DFT results

According to r²SCAN, α-germanium nitride (+1% biaxial strain in the (0001) plane) has a lattice constant a of 8.303 Å, a lattice constant c of 5.910 Å, a density of 5.156 g/cm³, a mean distance to the nearest neighbour of 1.840 Å, a shortest distance from Ge to its first shell of neighbours of 1.831 Å and a longest distance from Ge to its first shell of neighbours of 1.856 Å. Experimentally, unstrained Ge3N4 (α, P31c) has a = 8.202, c = 5.941 Å and a density of 5.25 g/cm³. According to r²SCAN, Al8NiCuTa2 (space group No. 123) has a density of states within about 0.4 eV of the Fermi level of 0.445 states/eV per atom. According to HSE03, a nanosheet of MoWS4 has a computed band gap of 2.19 eV. According to GLLB-SC, a nanosheet of Bi2Te2S (+4% biaxial strain in its plane) has an electron effective mass of 0.11 m_e. At the TPSS level, potassium hexahydridoplatinate (space group No. 225) shows a volume of 15.4 Å³/atom. According to rev-vdW-DF2, Ge2NbAsTe5 (space group No. 156) has a volume of 26.8 Å³/atom. According to r2SCAN+D3(BJ), WSeTe (space group No. 164) (remark: without LO-TO splitting) has a highest zone-center phonon of 285 cm-1. According to PBEsol, FeCo4 (space group I4/mmm) (-2% uniaxial strain along [100]) has a lattice constant c of 17.75 Å, a density of 9.271 g/cm³, a mean distance to the nearest neighbour of 2.403 Å, a shortest distance from Co to its first shell of neighbours of 2.403 Å, a longest distance from Co to its first shell of neighbours of 2.513 Å and a mean transverse strain of 0.532 %. At the LDA level, Ga3InP3As (space group No. 8) shows a formation energy of -0.33 eV/atom. At the vdW-DF-C09 level, CrBr3 (space group R-3) (-1% biaxial strain in the (0001) plane) shows a magnetic moment of 0.75 μB/atom. When unstrained CrBr3 (R-3) is measured, the saturation moment per atom is 0.75 μB. At the PBE level, MoW2O9 (space group Cmmm) shows a volume of 15.3 Å³/atom. According to LDA, Ti2WNbO8 (space group No. 71) (+3% uniaxial strain along [100]) has a density of states within about 0.4 eV of the Fermi level of 0.554 states/eV per atom, an energy relative to the unstrained cell of 8.154 meV/atom and a uniaxial stress, positive in tension of 8.191 GPa. According to MACE-MPA-0 (machine-learned potential), RbLiO (space group P63/mmc) has a formation energy of -1.34 eV/atom. According to PET-OMAD-S (machine-learned potential), β′-ZnCu (at 2.5 GPa) has a volume of 12.1 Å³/atom. When ZnCu (Pm-3m) at ambient pressure is measured, the volume is 12.77 Å³/atom (diffraction). According to MACE-MPA-0 (machine-learned potential), In2Ti3Zr3C2 (space group No. 115) (+0.75% biaxial strain in the (001) plane) has an energy relative to the unstrained cell of 1.516 meV/atom and a mean in-plane stress, positive in tension of 1.854 GPa. At the HSE06 level, B20 RuGe (space group No. 198) (remark: doubtful: the step to a band edge, which was taken from another method's bands, may not hold here) shows a computed smallest direct gap of 0.651 eV. Experimentally, it has a band gap of 0.15 eV (B20 cubic, ceramic, electrical resistivity).